Simulation summary

AsB3Ga2N4 (Imm2) was studied in MACE-MPA-0 (machine-learned potential) (remark: doubtful: it relaxed to a cell whose proportions differ from the given one's by over 8%), where its average volume per atom equals 9.5 Å³/atom. Within GGA-PBE, Al9Fe3Y (C2/m) is found to have a magnetic moment of 0.25 μ_B/atom. Within SevenNet-0 (machine-learned potential), O8Ti3V (C2/m) (under uniaxial strain of +1.5% in the [010] direction) is found to have an elastic strain energy of 1.485 meV/atom and a stress along the uniaxial loading direction (positive for tension) of 2.941 GPa. AlCuO8W2 (P2) was studied in GGA-PBE, where its formation energy from the elements equals -2.04 eV per atom. Within GGA-PBE, K2MnPI (Ima2) (+3% biaxial strain in the (100) plane, other dimensions held) (remark: not the ground state; doubtful: the gap is so narrow that the bands may be inverted) is found to have a hole eff. mass (directional harmonic avg.) of 2.549 m_0. As measured, BiFeO3 (R3c) has a volume of 12.36 Å³/atom (296 K, diffraction). Within r²SCAN, BiFeO3 (C2/m) (remark: not the ground state; doubtful) is found to have an average volume per atom of 12.4 Å³/atom. CoFe8Mn3 (R32) (under uniaxial strain of -2.25% in the [1-100] direction) was studied in GGA-PBEsol, where its density of states within about 0.4 eV of the Fermi energy equals 1.269 states/eV per atom, its elastic strain energy equals 8.028 meV/atom and its stress along the uniaxial loading direction (positive for tension) equals -11.71 GPa. As5Ga7Sb2 (R3m) was studied in SevenNet-l3i5 (machine-learned potential), where its bulk modulus K equals 54 GPa. A sheet of PtTe2 was studied in GLLB-SC, where its calculated band gap equals 0.96 eV. Within SCAN, Hf2TiTaSi4 (Pmmm) (at 12 GPa) is found to have a density of states within about 0.2 eV of the Fermi energy of 0.436 states/eV per atom. C2SiV (Pm) was studied in PET-OMat-S (machine-learned potential), where its lowest ω_opt(Γ) (< 0 if imaginary) equals -115.7 1/cm. Within GGA-PBEsol, TiNbAlC (P-6m2) (P-6m2 order with 33% unlike pairs) is found to have an average volume per atom of 13.9 Å³/atom. Al2Ga3InSb6 (Cm) was studied in SCAN (remark: doubtful: it includes the strain energy of another functional's geometry), where its formation energy from the elements equals -0.17 eV per atom. Within r²SCAN, NbMoN2 (R-3m) is found to have an average volume per atom of 10.4 Å³/atom. Measurements on W (Im-3m) find a volume of 15.85 Å³/atom (diffraction). W was studied in GGA-PBE, where its average volume per atom equals 16.1 Å³/atom. Within DFT-LDA, Pb2SSe (P3m1) (remark: without LO-TO splitting) is found to have a highest Γ-point phonon frequency of 161 1/cm. Within PET-OMAD-S+D3(BJ) (machine-learned potential), Al2SbAs (Ima2) is found to have an average volume per atom of 25.1 Å³/atom. In experiments on Cu (Fm-3m), the shear modulus is 45 GPa (approximate), the Young's modulus is 120 GPa (293 K, soft), the C11 is 168.4 GPa (single crystal, 300 K), the C12 is 121 GPa (fcc, single crystal) and the C44 is 75.4 GPa (fcc). Within PET-MAD-S 1.6 (machine-learned potential), Cu is found to have a VRH shear modulus G of 44.25 GPa, a Hill-averaged Young's modulus of 119.4 GPa, an elastic constant C11 of 164.2 GPa, an elastic constant C12 of 115.8 GPa and an elastic constant C44 of 66.26 GPa. Within PET-OMat-S+D3(BJ) (machine-learned potential), ordered Sc0.75In0.25N (P21/m) is found to have a formation energy from the elements of -1.55 eV per atom. Within TPSS, ordered Hf0.25Ti0.75Si (P21/m) is found to have a density of states within about 0.4 eV of the Fermi energy of 0.378 states/eV per atom. Within GGA-PBEsol, BC2GaNa2 (P-6m2) is found to have an average volume per atom of 12.4 Å³/atom. Au3Cu4 (Imm2) (under biaxial strain of -2% in the (001) plane) was studied in GGA-PBEsol, where its density of states within about 0.2 eV of the Fermi energy equals 0.283 states/eV per atom and its elastic strain energy equals 5.754 meV/atom. Within r²SCAN, ordered ZnSi0.25Ge0.75N2 (P1) (+2.4% strain along the [010] axis, no transverse cell relaxation) is found to have a hole eff. mass (directional harmonic avg.) of 1.270 m_0, an elastic strain energy of 5.204 meV/atom and a stress along the uniaxial loading direction (positive for tension) of 5.902 GPa. Cd2GeO6Ti (R3) was studied in GGA-PBE, where its m_e* equals 0.35 m_0.